Simulation summary

* Ga3PSb2 (I-4m2): HSE06 calculated Eg (direct) 0.836 eV
* tetragonal PbTiO3 (P4mm): PBEsol calculated Eg (direct) 2.185 eV
* Al3As2Sb (P3m1): LDA calculated Eg (direct) 0.429 eV
* inverse spinel MgGa2O4 (Imma), -2.4% uniaxial strain along [010], other dimensions held: PBEsol calculated Eg (direct) 2.847 eV
* Al2Ga3ScN6 (P3m1), at a pressure of 8 GPa: LDA calculated Eg (direct) 2.752 eV
* CdZnBr4, sheet, on the lattice of CdZnCl4: rSCAN calculated Eg (direct) 3.959 eV
* ZnCd2Te3 (Imm2): HSE06@PBE calculated Eg (direct) 1.601 eV
* ordered Sn0.5Si0.5O2 (F222): HSE06@PBE calculated Eg (direct) 4.247 eV
* PbCdSeTe (R3m), +3% uniaxial strain along [11-20]: mBJ calculated Eg (direct) 1.407 eV
* sodium tetrachloroindate (R-3m): HSE06@PBE calculated Eg (direct) 3.641 eV
* lanthanum orthoniobate (Cmmm): GW (G0W0 from PBEsol) calculated Eg (direct) 3.889 eV [observed: LaNbO4 (monoclinic fergusonite, C2/c): band gap 4.35 eV (powder, UV-vis diffuse reflectance)]
* Al2BiScO6 (P4/mmm): GW (G0W0 from PBEsol) calculated Eg (direct) 3.836 eV
* magnesium metastannate (Pca21), same cell size and shape as CdSnO3: vdW-DF2 calculated Eg (direct) 0.960 eV
* Sn5O6 (P21/c): MS2 calculated Eg (direct) 1.754 eV
* PbCs2O3 (Cmc21): HSE03 calculated Eg (direct) 2.494 eV
* ordered W0.5Mo0.5S2, freestanding sheet, uniaxially strained in-plane by -1.5%, normal to a shortest lattice vector: HSE06 calculated Eg (direct) 2.275 eV